r²SCAN+U gives CoGaTeO6 (C2/c) a mean atomic volume of 10.4 A^3/atom.
r²SCAN predicts that Nb9Co4Ge (I4/mcm) has a mean atomic volume of 15.6 A^3/atom.
r²SCAN predicts that Th2Pt4BeSi3 (P-4m2) has a mean atomic volume of 17.5 A^3/atom.
r²SCAN predicts that La2YAu (P4mm) has a mean atomic volume of 30.8 A^3/atom.
r²SCAN gives Nb2RuB2 (Immm) a mean atomic volume of 11.9 A^3/atom.
r²SCAN gives Nb3AsS3 (P6_3/m) a mean atomic volume of 20.3 A^3/atom.
r²SCAN gives BiSnSbO6 (P312) a mean atomic volume of 13.7 A^3/atom.
r²SCAN+U+rVV10 predicts that TlCrGeCl6 (P312) has a mean atomic volume of 28.0 A^3/atom.
r²SCAN predicts that Hf2Pt9Sb (P4/mmm) has a mean atomic volume of 16.3 A^3/atom.
r²SCAN predicts that Co2Pt3Zn (P4/mmm) has a mean atomic volume of 13.7 A^3/atom.
r²SCAN+rVV10 predicts that KCaSbCl6 (P312) has a mean atomic volume of 30.7 A^3/atom.
r²SCAN+rVV10 gives C12H11NO2 (P-1) a mean atomic volume of 9.3 A^3/atom. In the lab, it shows a volume of 9.49 Å³/atom (293 K, diffraction).
r²SCAN gives Ba6Au2In (Immm) a mean atomic volume of 42.7 A^3/atom.
r²SCAN gives PtPb4 (P4/nbm) a mean atomic volume of 27.6 A^3/atom. Experiment gives it a volume of 26.55 Å³/atom (diffraction).
r²SCAN predicts that Mg3HfFe8 (R3m) has a mean atomic volume of 14.4 A^3/atom.
r²SCAN+rVV10 gives Ca4BiAsN (I4mm) a mean atomic volume of 24.8 A^3/atom.
r²SCAN gives MgGaAlO4 (P4_122) a mean atomic volume of 9.9 A^3/atom.
r²SCAN gives LaPd3Zn9 (C2/m) a mean atomic volume of 16.1 A^3/atom.
r²SCAN+rVV10 gives C10H12Ag2N2O6S8 (P21/c) a mean atomic volume of 12.4 A^3/atom. In the lab, it shows a volume of 13.14 Å³/atom (293 K, diffraction).
r²SCAN gives RbKSeO3 (P-3m1) a mean atomic volume of 19.8 A^3/atom.
r²SCAN+U+rVV10 predicts that KCaCo2Cl8 (P-1) has a mean atomic volume of 26.0 A^3/atom.
r²SCAN+U predicts that libethenite-type cobalt hydroxyphosphate has a mean atomic volume of 11.2 A^3/atom.
r²SCAN predicts that Ca2GeP2 (P21/c) has a mean atomic volume of 22.7 A^3/atom.
r²SCAN+rVV10 gives Cs2Ag2PuSe4 (C2/m) a mean atomic volume of 29.5 A^3/atom.
r²SCAN+U predicts that ZnCoF4 (C2/c) has a mean atomic volume of 10.9 A^3/atom.
r²SCAN predicts that NbVGe4 (C2/m) has a mean atomic volume of 15.4 A^3/atom.
r²SCAN+rVV10 predicts that SrTb2Se4 (Pnma) has a mean atomic volume of 27.6 A^3/atom.
r²SCAN predicts that LaPtGeSi2 (I4mm) has a mean atomic volume of 19.1 A^3/atom.
r²SCAN predicts that AgAu2 (I4/mmm) has a mean atomic volume of 17.4 A^3/atom.
r²SCAN predicts that Li4DyY3S8 (R-3m) has a mean atomic volume of 20.4 A^3/atom.
r²SCAN gives Mg5In6Ga (Immm) a mean atomic volume of 22.6 A^3/atom.
r²SCAN predicts that CeAg3F7 (Cm) has a mean atomic volume of 16.2 A^3/atom.